First-principles data

Calculations on a Ru$_{\mathrm{Ir}}^{0}$ center in CoIrRu (I4mm, tetragonal) (calculated in a cell of 27 atoms) with DFT (r2SCAN) (remark: doubtful) yield a total magnetic moment per cell of 17.78 μB and a maximum spin magnetic moment on a single atom of 1.851 μB. Calculations on Ru$_2$Si$_2$Zr (I4/mmm, tetragonal) with HISS yield a calculated energy gap of 0.00 eV. With PET-MAD-S 1.6 (machine-learned potential), we obtain for a Ta$_{\mathrm{Ti}}$ center in anti-rutile dititanium nitride (1 out of 16) a substitution energy of 0.64 eV. Calculations on the (110) surface of YAl (Pm-3m) (10.1 Å film) with vdW-DF3-opt1 yield a DOS near E$_F$ (about ±0.2 eV) of 0.629 states/eV per atom. With vdW-DF-cx, we obtain for an Ir$_{\mathrm{Al}}$ center in aluminium (I4/mmm, tetragonal) (Ir doping level: 3.12%) a DOS near E$_F$ (about ±0.4 eV) of 0.394 states/eV per atom. Calculations on a (0 0 1)-oriented vanadium(III) oxyfluoride surface (P4$_1$2$_1$2, tetragonal) (4.6 Å slab) with r²SCAN+D3(BJ)-ATM yield an ionisation energy of 3.68 eV. With rev-vdW-DF2, we obtain for a (110) surface slab of Mn$_2$NbV (~10 Å thick) a DOS near E$_F$ (about ±0.2 eV) of 0.850 states/eV per atom. With HSEsol, we obtain for a S$_{\mathrm{O}}$ center (5-fold site) in lanthanum iron oxide (Pnma, orthorhombic) (1 out of 24) (remark: doubtful) a total magnetic moment per cell of 32 μB. Calculations on Ge$_4$Ni$_2$SrY (C2, monoclinic) with DFT (r2SCAN) yield a lattice parameter a of 4.234 Å, a unit-cell edge length b of 17.00 Å and a c of 4.135 Å. With rVV10, we obtain for a sheet of Hf3S5Te (P31m) (1 layer) a harmonic average of the effective mass of holes over crystal directions of 0.266 m_e. With optB88-vdW, we obtain for a V$_{\mathrm{Ga}}^{0}$ center in GaSi$_2$Ti$_5$ (I4/mcm, tetragonal) (32 atoms per supercell, pure elements as reference) (remark: doubtful: it includes the strain energy of another functional's geometry) an E$_f$ of 3.54 eV. With MACE-MPA-0 (machine-learned potential), we obtain for HfGeO4 (I41/a) a mean atomic volume of 10.6 Å³/atom. In the lab, it shows a volume of 10.34 Å³/atom (diffraction). Calculations on Ag$_2$InMg$_8$ (Imm2, orthorhombic) with HISS yield a calculated energy gap of 0.00 eV. With DFT (r2SCAN), we obtain for a (11$\bar{2}$0)-oriented Al$_5$Co$_2$NiRu$_2$ surface (R$\bar{3}$m, rhombohedral) (4.1 Å slab) (remark: doubtful) a surface energy of 2.36 J m⁻². With DFT (r2SCAN), we obtain for a W$_{\mathrm{Sn}}$ center in A15 SnTa$_3$ (1 out of 8) a DOS near E$_F$ (about ±0.4 eV) of 0.868 states/eV per atom. Calculations on SiGe8C (Cm) with DFT (r2SCAN) yield a DOS near E$_F$ (about ±0.4 eV) of 0.069 states/eV per atom.